At the DFT (r2SCAN) level, monoclinic SiGe5N8 (Pm, no. 6) shows an electron effective mass of 0.29 m_0.

According to DFT (PBEsol), trigonal Mo2Rh3 (P-3m1, no. 164) (external pressure of 10 GPa) has a mean atomic volume of 13.9 Å^3/atom.

According to DFT (PBEsol), cubic Li2MgZnH6 (Fm-3m, no. 225) has a mean atomic volume of 9.6 Å^3/atom.

At the DFT (PBEsol) level, alpha-NiS (P63/mmc) (+2% biaxial strain in the (0001) plane) (remark: without LO-TO splitting) shows a highest optical phonon frequency at Γ of 283 cm⁻¹. As measured, unstrained NiS (R3m) has a highest zone-centre phonon of 370 cm⁻¹ (Raman).

According to DFT (PBEsol), tetragonal Sr2HfNbO6 (P4/mmm, no. 123) (external pressure of 9 GPa) has a mean atomic volume of 12.8 Å^3/atom.

According to r2SCAN+D3(BJ), tetragonal PbSnO2 (I-4m2, no. 119) (remark: doubtful: it includes the strain energy of another functional's geometry) has a formation enthalpy of -1.43 eV/atom.

According to SevenNet-l3i5 (machine-learned potential), spinel cadmium indium oxide (Fd-3m, no. 227) ((001) biaxial strain, ε = +1.6%) has a strain-induced change in total energy of 3.184 meV per atom and a mean in-plane stress (negative in compression) of 2.179 GPa.

According to DFT (LDA), a freestanding sheet of BN (boron nitride) (uniaxially strained by +2.4% along a shortest lattice vector, transverse dimensions unchanged) has an electron affinity (EA) of 1.61 eV.

At the DFT (PBEsol) level, tetragonal FeNi2 (I4/mmm, no. 139) shows a net magnetic moment μ of 1.28 μ_B/atom. When FeNi2 (alloy, Fm-3m) is measured, the saturation moment per atom is 1.444 μB (2 K, SQUID).

According to DFT (r2SCAN), marcasite-type iron diselenide (Pnnm, no. 58) (remark: doubtful: it includes the strain energy of another functional's geometry) has a formation enthalpy of -0.30 eV/atom. In experiments on it, the formation enthalpy is -109 kJ/mol (give or take 0.052, at 298 K).

At the DFT (LDA) level, O3-nickel(IV) oxide shows an electron effective mass of 1.01 m_0.

According to DFT (PBEsol), hexagonal VHI (P63/mmc, no. 194) (external pressure of 2 GPa) has a DOS near EF (about ±0.2 eV) of 1.175 states/eV per atom, a spin polarization near the Fermi level of 100 % and a highest spin moment of any atom of 2.734 μ_B.

At the PET-OMat-S (machine-learned potential) level, trigonal Ta6CN2 (P-31c, no. 163) shows a GH of 126.3 GPa, an E_VRH of 329.9 GPa, a highest Gamma-point phonon wavenumber of the calculated cell of 664.5 cm⁻¹, a relative energy E_rel (reference: P312 ordering) of 0.550 meV per atom, a ν_VRH of 0.306 and a longitudinal sound speed in the polycrystalline material of 5.441 km s⁻¹.

According to rev-vdW-DF2, 1T-hafnium(IV) selenide (P-3m1, no. 164) ((0001) biaxial strain, ε = +1.5%) has a lowest optical phonon frequency at Γ (imaginary shown as negative) of 95.54 cm⁻¹.

According to PBE+D3(BJ), ScSbSe3 (Cm) (at 1 GPa) has a lattice parameter a of 13.23 angstrom, a cell length b of 3.704 angstrom, a c-axis lattice parameter of 9.315 angstrom, a theoretical density of 5.876 g cm⁻³, an average nearest-neighbor distance ⟨dNN⟩ of 2.689 angstrom and an average first-shell bond length around the Se site of 2.836 angstrom.

According to DFT (LDA), orthorhombic Zr3MoN4 (Cmmm, no. 65) (external pressure of 6 GPa) has a DOS near EF (about ±0.2 eV) of 0.311 states/eV per atom.

At the HSE06@PBE level, hexagonal GaBNP (P-6m2, no. 187) (external pressure of 1 GPa) shows a calculated bandgap energy of 1.27 eV.

According to DFT (PBEsol), cubic MnAl (manganese aluminum) (Pm-3m, no. 221) (using the MnPt cell parameters) (remark: without LO-TO splitting) has a highest optical phonon frequency at Γ of 262 cm⁻¹.

According to DFT (PBEsol), rhombohedral PbTiN2 (R-3m, no. 166) (external pressure of 15 GPa) has a mean atomic volume of 11.8 Å^3/atom.

At the PET-OMat-S (machine-learned potential) level, Cu2CoMnO4 (I-4m2) (remark: doubtful: it relaxed to a cell whose proportions differ from the given one's by over 8%) shows a mean atomic volume of 10.5 Å^3/atom.

According to DFT (PBE), B11 TiCu has a formation enthalpy of -0.16 eV/atom. Measurements on TiCu (P4/nmm) find a formation enthalpy of -19.2 kJ/mol (powder, high-temperature calorimetry).

At the DFT (PBE) level, monoclinic InGaN2 (Cm, no. 8) (uniaxially strained by +1.5% along [100]) shows a lattice parameter a of 12.68 angstrom, a cell length b of 3.380 angstrom, a c-axis lattice parameter of 5.916 angstrom, a theoretical density of 6.336 g cm⁻³, an average nearest-neighbor distance ⟨dNN⟩ of 2.028 angstrom and a shortest In nearest-neighbour distance of 2.137 angstrom.

According to hybrid DFT (HSE06), monoclinic GaSb3SeTe5 (Pm, no. 6) (remark: doubtful: the cells may differ in a second way, such as a distortion that only some of them made, so their differences needn't come from the stated change) has a calculated bandgap energy of 0.00 eV.

At the DFT (PBEsol) level, monoclinic Pt2CuAl5 (Pm, no. 6) ((010) biaxial strain, ε = +1.5%) shows a mean atomic volume of 14.6 Å^3/atom.

According to DFT (PBEsol), PbSiCSn (Cm) (at 0.5 GPa) (remark: doubtful: the cells may differ in a second way, such as a distortion that only some of them made, so their differences needn't come from the stated change) has a mean atomic volume of 20.2 Å^3/atom.

According to DFT (PBE), rhombohedral Pb3CdS4 (R-3m, no. 166) ((0001) biaxial strain, ε = +3%) has an electron effective mass of 0.20 m_0.

At the revPBE+D3(BJ) level, θ-aluminum(III) oxide (C2/m, no. 12) ((001) biaxial strain, ε = -1%) shows a harmonic mean of the directional hole effective masses of 3.782 m_0, a strain-induced change in total energy of 2.184 meV per atom and a mean in-plane stress (negative in compression) of -3.781 GPa.

According to TASK, cubic GeHfO3 (Pm-3m, no. 221) (using the GeTiO3 cell parameters) has a calculated bandgap energy of 2.72 eV.

According to HSE06@PBE, a freestanding sheet of MoSe2 (molybdenum(IV) selenide) has an electron affinity (EA) of 3.33 eV.

At the DFT (r2SCAN) level, orthorhombic In2TeS (Fmmm, no. 69) (uniaxially strained by +0.8% along [001]) shows a mean atomic volume of 30.3 Å^3/atom.

At the DFT (PBE) level, orthorhombic W2TeO9 (Cmmm, no. 65) (uniaxially strained by -2.4% along [100]) shows a mean atomic volume of 14.9 Å^3/atom.

At the DFT (PBEsol) level, trigonal Pb2GeS3 (P3m1, no. 156) (using the Pb2GeSe3 cell parameters) shows an average nearest-neighbor distance ⟨dNN⟩ of 2.811 angstrom and an average S-site bond length (6 nearest neighbors) of 2.973 angstrom.